Benchmark for C12H8S4 (P-1)

Volume: measured: 11.93 Å³/atom (140 K, diffraction) | calculated: r²SCAN+rVV10 11.54 Å³/atom